Crystal	Symmetry	expt.	Method	Remark	Mean atomic volume [Å3/atom]
hafnium zirconium nitride HfZr$_3$N$_4$	Pm-3m	-	revTPSS	-	11.9
Sb$_2$SeSI$_2$	Pmc2$_1$	-	SevenNet-0+D3(BJ) (machine-learned potential)	-	30.1
Tl2ZnI4	P21	volume 38.66 Å³/atom (diffraction)	AM05	-	38.8
rock-salt LiCl	-	volume 17.00 Å³/atom (diffraction)	optB88-vdW	-	17.0
hafnium titanium carbide HfTiC	Cmmm	-	PBEsol	-	14.4
tetrataenite (NiFe)	-	volume 11.49 Å³/atom (diffraction)	PBEsol	-	10.8
Ti4Al2CN	P-3m1	-	PBE	-	13.6
Cd$_2$Zn$_2$TeSe$_3$	R3m	-	LDA	-	26.4
magnesium cadmium sulfide Mg$_2$CdS$_3$	Cmc2$_1$	-	PBEsol+D3	-	23.2
Hf5WMo2N8	Pm	-	r2SCAN	-	11.2
K2NiF4-type Ba$_2$PbO$_4$	-	volume 17.44 Å³/atom (diffraction)	PBEsol	-	17.5
Ni2Cu3	C2/m	-	PBEsol	-	10.9
Li$_{16}$Ta$_2$P$_8$O	R-3	-	MACE-MPA-0 (machine-learned potential)	-	15.9
In$_2$GaAl$_3$SbAs$_5$	Cm	-	PBEsol	-	25.5
CsRbPt3S4	Fmm2	-	PET-MAD-S 1.6 (machine-learned potential)	-	26.7
nickel germanide Ni$_2$Ge	P6$_3$/mmc	-	PBEsol	-	11.4
CaF2-type PtAl$_2$	-	volume 17.20 Å³/atom (diffraction)	r2SCAN	-	17.1
MoSTe	R3m	-	PET-MAD-S 1.6+D3(BJ) (machine-learned potential)	-	21.0
Cu2WS2Se2	Fmm2	-	PBE+D3(BJ)	-	21.6
Na$_3$Sc$_3$Ag$_6$AsP$_5$	P3	-	PBE	-	18.7
platinum palladium silicide Pt$_3$PdSi$_4$	Pm	-	PBEsol	-	14.8
K4MgNi3F12	Im-3m	-	r2SCAN	not the ground state	12.8
In2GaAl2P5	Cm	-	PBE	-	22.9
B3 AlSb	-	volume 28.86 Å³/atom (diffraction)	PBE	-	30.3